Simulation summary

According to r2SCAN meta-GGA, Sc3TeSe (P21/m, monoclinic) has a lattice constant a of 6.419 Å, a lattice constant b of 3.901 Å, a lattice constant c of 9.076 Å, a density of 5.003 g/cm³, a mean distance to the nearest neighbour of 2.808 Å and a β of the conventional cell of 94.18 °.
At the DFT (PBEsol) level, a substitutional Y impurity at the La site (Y_La) in BaLa2O4 (Fd-3m, cubic) (1 in 8) shows a lattice constant a of 10.33 Å, a mean distance from the doped site to its 6 nearest neighbours of 2.308 Å and a change in volume per atom of -1.913 %.
At the r2SCAN+D3(BJ) level, a substitutional P impurity at the Se site (P_Se) (site 3 of 4) in Hf3TiSe4Te4 (P3m1, trigonal) (1 in 12) shows a lattice constant a of 3.792 Å, a lattice constant c of 25.88 Å, a mean distance from the doped site to its 3 nearest neighbours of 2.503 Å and a change in volume per atom of -0.738 %.
At the HSE06 hybrid DFT level, a substitutional Bi impurity at the Mg site (Bi_Mg) (site 2 of 2) in Mg2ZnS3 (Cc, monoclinic) (1 in 12) shows a lattice constant a of 6.874 Å, a lattice constant b of 11.97 Å, a lattice constant c of 6.897 Å, a mean distance from the doped site to its 4 nearest neighbours of 2.808 Å and a change in volume per atom of 2.378 %.
According to r2SCAN meta-GGA, SrPdRhGe2 (P4/nmm, tetragonal) has a lattice constant a of 4.254 Å and a lattice constant c of 10.62 Å.
At the r2SCAN+rVV10 level, SnPt2S2Se4 (C2/m, monoclinic) shows a lattice constant a of 13.01 Å, a lattice constant b of 3.708 Å and a lattice constant c of 8.450 Å.
At the r2SCAN meta-GGA level, W2RuPt (I4/mmm, tetragonal) shows a lattice constant a of 3.902 Å and a lattice constant c of 7.847 Å.
At the r2SCAN meta-GGA level, CdHgS2 (Pna21, orthorhombic) shows a lattice constant a of 7.239 Å, a lattice constant b of 8.348 Å and a lattice constant c of 6.809 Å.
According to DFT (PBEsol), Co4NiAl3 (R3m, rhombohedral) has a lattice constant a of 2.612 Å, a lattice constant c of 47.84 Å, a density of 6.617 g/cm³, a mean distance to the nearest neighbour of 2.435 Å and a shortest distance between two atoms of 2.410 Å.
According to r2SCAN meta-GGA, Sr5Ge3 (I4/mcm) has a lattice constant a of 8.157 Å and a lattice constant c of 15.81 Å. In the lab, Sr5Ge3 (I4/mcm) shows a = 8.134, c = 15.771 Å (298 K, diffraction).
According to r2SCAN meta-GGA, V5Ru2Fe (I4/mmm) has a lattice constant a of 4.153 Å, a lattice constant c of 11.81 Å, a density of 8.361 g/cm³, a mean distance to the nearest neighbour of 2.526 Å and a shortest distance between two atoms of 2.512 Å.
At the DFT (PBEsol) level, L12 TiCo3 (Pm-3m) shows a lattice constant a of 3.542 Å. In the lab, it shows a = 3.614 Å (diffraction).
According to r2SCAN+D3(BJ), a substitutional Ag impurity at the Cd site (Ag_Cd) in CdSnZn2O4 (Pm, monoclinic) (1 in 4) has a lattice constant a of 4.842 Å, a lattice constant b of 3.300 Å, a lattice constant c of 7.221 Å, a mean distance from the doped site to its 4 nearest neighbours of 2.411 Å and a change in volume per atom of -1.211 %.
According to r2SCAN meta-GGA, a substitutional Hg impurity at the Ga site (Hg_Ga) in alpha-copper gallium oxide (14.3% Hg) has a lattice constant a of 3.049 Å, a lattice constant c of 17.20 Å, a mean distance from the doped site to its 6 nearest neighbours of 2.311 Å and a change in volume per atom of 5.118 %.
According to DFT (PBEsol), PbTe2 (Pnnm, orthorhombic) has a lattice constant a of 6.136 Å, a lattice constant b of 7.837 Å, a lattice constant c of 4.726 Å, a density of 6.757 g/cm³, a mean distance to the nearest neighbour of 2.905 Å and a shortest distance between two atoms of 2.754 Å.
At the r2SCAN meta-GGA level, NbAu2 (P6/mmm, hexagonal) shows a lattice constant a of 4.660 Å and a lattice constant c of 2.745 Å. When it is measured, a = 4.61, c = 2.72 Å (diffraction).